Ni3Sb (space group Pm-3m)
functional: GGA-PBEsol
volume per atom: 12 Å3/atom
observed: Ni3Sb (Pmmn): volume = 13.02 Å³/atom (diffraction)

Ga3Al3As2Sb4 (space group P3m1)
functional: DFT-LDA
enthalpy of formation: -0.2 eV per atom

MgPb3Hg2Te6 (space group C2, no. 5)
functional: HSE
mean distance between the lead site and the 4 closest atoms: 3.138 Å

NaZrPO5 (space group C2/c), +1.2% biaxial strain in the (001) plane
functional: HSE06+BSE
binding energy of the lowest Q = 0 exciton: 1.443 eV
lowest bright exciton energy: 4.873 eV
strong-absorption onset (α = 10 μm⁻¹): 4.734 eV
power reflection coefficient at 589 nm: 9.702 %
index of refraction at 589 nm: 1.905

SnSi9C2 (space group P3m1)
functional: rev-vdW-DF2
volume per atom: 19 Å3/atom

BaSrAgBi (space group F-43m, no. 216), under biaxial strain of +1% in the (111) plane
functional: r2SCAN0
strain energy: 0.882 meV atom⁻¹
⟨σ_∥⟩ (tension positive): 0.581 GPa

CsCdH3 (space group Pm-3m)
functional: SevenNet-0 (machine-learned potential)
volume per atom: 16 Å3/atom

VMo3Se6Te2 (space group P3m1, no. 156)
functional: mBEEF
highest spin magnetic moment among all atomic sites: 1.189 μB

SrCu2SiS4 (space group P-42c, no. 112), under 3 GPa
functional: GGA-PBEsol
remark: doubtful
electron effective mass m*: 0.28 mₑ

BaSrPb2Se4 (space group P2/m, no. 10)
functional: optB88-vdW
harmonic mean of the directional hole effective masses: 0.335 mₑ

Ba2TiTaO6 (space group Fm-3m), at 4.5 GPa
functional: HSE
calculated energy gap: 0.0 eV

K2AuAgTe2 (space group C2/m)
functional: PBEsol+D3(BJ)
enthalpy of formation: -0.5 eV per atom